Simulation summary

We ran MACE-MPA-0 (machine-learned potential) on Mg5SSeTe3 [No. 160] (remark: without LO-TO splitting) and found that its highest Γ-point phonon frequency is 339 cm^-1.
We ran DFT-PBEsol on RuAl2 intermetallic [No. 139] (-2.25% uniaxial deformation along [110], cell otherwise fixed) (remark: without LO-TO splitting) and found that its highest Γ-point phonon frequency is 458 cm^-1.
When TaPt2 intermetallic [No. 63] (under +1.5% shear between [001] and [100]) is calculated with DFT-PBEsol (remark: without LO-TO splitting), the highest Γ-point phonon frequency is 180 cm^-1.
When hexagonal diamond Sn [No. 194] is calculated with DFT-PBEsol (remark: without LO-TO splitting), the highest Γ-point phonon frequency is 188 cm^-1. Experiment gives Sn (β-Sn, I41/amd) a highest zone-centre phonon of 132.5 cm⁻¹ (Γ5 mode, neutron scattering).
We ran DFT-r2SCAN on MgSbO3 [No. 148] (using the MgBiO3 cell parameters) (remark: without LO-TO splitting) and found that its highest Γ-point phonon frequency is 580 cm^-1.
When the indium aluminum arsenide In7AlAs8 [No. 160] is calculated with DFT-PBEsol (remark: without LO-TO splitting), the highest Γ-point phonon frequency is 349 cm^-1.
When B4N2PAs [P3m1] (+0.75% shear strain between [11-20] and [0001]) is calculated with DFT-PBEsol (remark: without LO-TO splitting), the highest Γ-point phonon frequency is 988 cm^-1.
We ran DFT-PBEsol on KNaMg2P2 [P4mm] (remark: without LO-TO splitting) and found that its highest Γ-point phonon frequency is 348 cm^-1.
We ran SevenNet-0 (machine-learned potential) on Ir3Cu intermetallic [No. 123] (remark: without LO-TO splitting) and found that its highest Γ-point phonon frequency is 174 cm^-1.
We ran DFT (LDA) on the silver tin antimonide Ag4SnSb [No. 123] (remark: without LO-TO splitting) and found that its highest Γ-point phonon frequency is 161 cm^-1.
When D019 WCo3 [P63/mmc] (-3% uniaxial strain along [0001]) is calculated with DFT-r2SCAN (remark: without LO-TO splitting), the highest Γ-point phonon frequency is 326 cm^-1.
We ran DFT-PBEsol on Sn2Si2Ge [No. 160] (remark: without LO-TO splitting) and found that its highest Γ-point phonon frequency is 394 cm^-1.
We ran HSE06+D3(BJ) on ZrSn2S4Se2 [No. 8] ((010) biaxial strain, ε = +0.75%) (remark: without LO-TO splitting) and found that its highest Γ-point phonon frequency is 339 cm^-1.
When Ba2MgInZn2Ga4 [No. 21] is calculated with DFT-PBEsol (remark: without LO-TO splitting), the highest Γ-point phonon frequency is 243 cm^-1.
We ran PET-OMAD-S (machine-learned potential) on the cesium rubidium vanadium nitride CsRbV2N4 [No. 216] (+2% uniaxial deformation along [110], cell otherwise fixed) (remark: without LO-TO splitting) and found that its highest Γ-point phonon frequency is 1026 cm^-1.
We ran DFT-PBEsol on the hafnium niobium carbide HfNbC [No. 31] (remark: without LO-TO splitting) and found that its highest Γ-point phonon frequency is 677 cm^-1.
When cubic Laves phase NbCo2 ((001) biaxial strain, ε = +1%) is calculated with DFT-r2SCAN (remark: without LO-TO splitting), the highest Γ-point phonon frequency is 350 cm^-1.
We ran DFT-r2SCAN on the potassium silver vanadium oxide KAg2VO4 [No. 121] (remark: without LO-TO splitting) and found that its highest Γ-point phonon frequency is 788 cm^-1.
We ran DFT-PBEsol on the potassium palladium sulfide K2PdS2 [No. 71] (remark: without LO-TO splitting) and found that its highest Γ-point phonon frequency is 323 cm^-1.
When Cu3Au-type MnPt3 ((111) biaxial strain, ε = +2%) is calculated with HSE12s (remark: without LO-TO splitting), the highest Γ-point phonon frequency is 211 cm^-1.
When RuTi3CN [No. 38] is calculated with DFT-PBEsol (remark: without LO-TO splitting), the highest Γ-point phonon frequency is 771 cm^-1.
We ran DFT-PBEsol on In2Al2AsSb3 [Pmm2] (remark: without LO-TO splitting) and found that its highest Γ-point phonon frequency is 323 cm^-1.
When L21 ScCu2In ((001) biaxial strain, ε = +2%) is calculated with CHGNet 0.3.0 (machine-learned potential) (remark: without LO-TO splitting), the highest Γ-point phonon frequency is 157 cm^-1.
When α-As2Te3 is calculated with SevenNet-l3i5+D3(BJ) (machine-learned potential) (remark: without LO-TO splitting), the highest Γ-point phonon frequency is 184 cm^-1. Experiment gives As2Te3 (C2/m) a highest zone-centre phonon of 200 cm⁻¹ (alpha, monoclinic, powder, 300 K, Raman spectroscopy).
When Cd5Hg2S6Se [No. 44] is calculated with DFT-HSE06 (remark: without LO-TO splitting), the highest Γ-point phonon frequency is 290 cm^-1.
We ran optPBE-vdW on C15 LaCo2 [Fd-3m] (remark: doubtful; without LO-TO splitting) and found that its highest Γ-point phonon frequency is 199 cm^-1.
When Zn4SSe3 [I-42m] (+1% uniaxial strain along [001]) is calculated with DFT-PBEsol (remark: without LO-TO splitting), the highest Γ-point phonon frequency is 297 cm^-1.
When Ga4AlPAs4 [R3m] (-2.25% biaxial strain in the (0001) plane) is calculated with DFT-HSE06 (remark: without LO-TO splitting), the highest Γ-point phonon frequency is 447 cm^-1.
We ran DFT-PBEsol on Si4CGe3 [No. 156] (remark: without LO-TO splitting) and found that its highest Γ-point phonon frequency is 701 cm^-1.
We ran DFT-HSE06 on the lithium cadmium gallium sulfide LiCd2GaS4 [No. 121] ((001) biaxial strain, ε = +3%) (remark: without LO-TO splitting) and found that its highest Γ-point phonon frequency is 339 cm^-1.
When Ba2MgIn3 intermetallic [No. 8] (+1.5% biaxial strain parallel to (001), zero out-of-plane strain) is calculated with DFT-r2SCAN (remark: without LO-TO splitting), the highest Γ-point phonon frequency is 205 cm^-1.
We ran rVV10 on the vanadium sulfide V2S5 [No. 11] ((001) biaxial strain, ε = -0.5%) (remark: without LO-TO splitting) and found that its highest Γ-point phonon frequency is 532 cm^-1.